First-principles data

Se substituting for Br (2-fold site) in InCdBr3 (Pnma) (1 in 24) was studied in DFT-r2SCAN (remark: doubtful), where its calculated largest Eg near the Fermi energy equals 1.411 eV.

Si replacing Ga (SiGa) (site 7 of 7) in Ga₇P₃As₃Sb (Imm2) (substituted fraction x = 1/14) was studied in DFT-PBEsol (remark: doubtful), where its calculated largest Eg near the Fermi energy equals 0.208 eV.

Within HISS, Cl replacing O (ClO) (site 4 of 6) in ZrW₂O₈ (zirconium tungstate) (Pmn2₁) (substituted fraction x = 1/32) is found to have a calculated largest Eg near the Fermi energy of 3.005 eV, a calculated energy of the lowest unoccupied state relative to the highest occupied state of 2.220 eV, a net spin magnetisation per cell of 1 Bohr magnetons and a largest local spin magnetic moment μ_spin of 0.426 Bohr magnetons. In experiments on undoped ZrW2O8 (P213), the optical gap is 4.0 eV (at an unstated temperature).

S substituting for As in Zn2Si2P3As (C2) (1 in 4) was studied in DFT-HSE06, where its calculated largest Eg near the Fermi energy equals 1.710 eV and its calculated energy of the lowest unoccupied state relative to the highest occupied state equals 0.000 eV.

Within DFT-r2SCAN, S substituting for P (site 4 of 8) in TlP5 (Pmc21) (1 in 20) is found to have a calculated largest Eg near the Fermi energy of 1.274 eV and a calculated energy of the lowest unoccupied state relative to the highest occupied state of 0.000 eV.

Si replacing As (SiAs) (site 4 of 4) in In₃Al₂PAs₄ (Imm2) (substituted fraction x = 1/20) was studied in WC, where its calculated largest Eg near the Fermi energy equals 0.452 eV and its calculated energy of the lowest unoccupied state relative to the highest occupied state equals 0.000 eV.

Neutral antisite Sb on the As sublattice (SbAs) (next to 3 Ga and 1 In) in InGa₃As₃Sb (Pm) (supercell size: 32 atoms) was studied in DFT-HSE06, where its calculated largest Eg near the Fermi energy equals 0.230 eV and its calculated energy of the lowest unoccupied state relative to the highest occupied state equals 0.230 eV.

Within RS-DDH, Sr substituting for Ba in BaTeS3 (Pnma) (12.5% Sr) is found to have a calculated largest Eg near the Fermi energy of 3.071 eV and a calculated energy of the lowest unoccupied state relative to the highest occupied state of 3.071 eV.

The neutral Zn vacancy (VZn) (site 2 of 4) in Zn₆S₅Te (R3) (supercell size: 24 atoms) was studied in optB86b-vdW, where its calculated largest Eg near the Fermi energy equals 1.598 eV and its calculated energy of the lowest unoccupied state relative to the highest occupied state equals 0.000 eV.

The neutral Se vacancy (VSe) (next to 2 Sr and 3 Y) in SrYAgSe₃ (C2/m) (supercell size: 36 atoms) was studied in DFT-HSE06, where its calculated largest Eg near the Fermi energy equals 1.371 eV and its calculated energy of the lowest unoccupied state relative to the highest occupied state equals 1.371 eV.

N replacing P (NP) in In₃Al₃PAs₅ (P1) (substituted fraction x = 1/4) was studied in DD-RSH-CAM, where its calculated largest Eg near the Fermi energy equals 1.064 eV and its calculated energy of the lowest unoccupied state relative to the highest occupied state equals 1.064 eV.

Within B3LYP, Rb3FeO3 (C2/m) is found to have a calculated largest Eg near the Fermi energy of 3.576 eV, a calculated energy of the lowest unoccupied state relative to the highest occupied state of 3.576 eV and a largest local spin magnetic moment μ_spin of 3.789 Bohr magnetons.

Within BLYP, the neutral H vacancy (VH) (6-fold site) in Fr₂MgH₄ (I4/mmm) (supercell size: 35 atoms) is found to have a calculated largest Eg near the Fermi energy of 2.228 eV and a calculated energy of the lowest unoccupied state relative to the highest occupied state of 0.345 eV.

Ruddlesden-Popper strontium orthotitanate (I4/mmm) was studied in LDA+U, where its calculated largest Eg near the Fermi energy equals 2.239 eV and its calculated energy of the lowest unoccupied state relative to the highest occupied state equals 2.239 eV. Experimentally, it has a band gap of 3.33 eV (Ruddlesden-Popper n=1 layered perovskite, tetragonal, powder, UV-Vis diffuse reflectance).

The neutral O self-interstitial (Oᵢ) in MgSnO₂ (Aem2) (supercell size: 32 atoms) was studied in RS-DDH (remark: doubtful), where its calculated largest Eg near the Fermi energy equals 1.037 eV.

Au replacing Cu (AuCu) (site 1 of 2) in kesterite CZTSe (I-4) (substituted fraction x = 1/10) was studied in DFT-HSE06, where its calculated largest Eg near the Fermi energy equals 0.686 eV and its calculated energy of the lowest unoccupied state relative to the highest occupied state equals 0.686 eV. Experimentally, undoped Cu2ZnSnSe4 (I-4) has a band gap of 1.0 eV.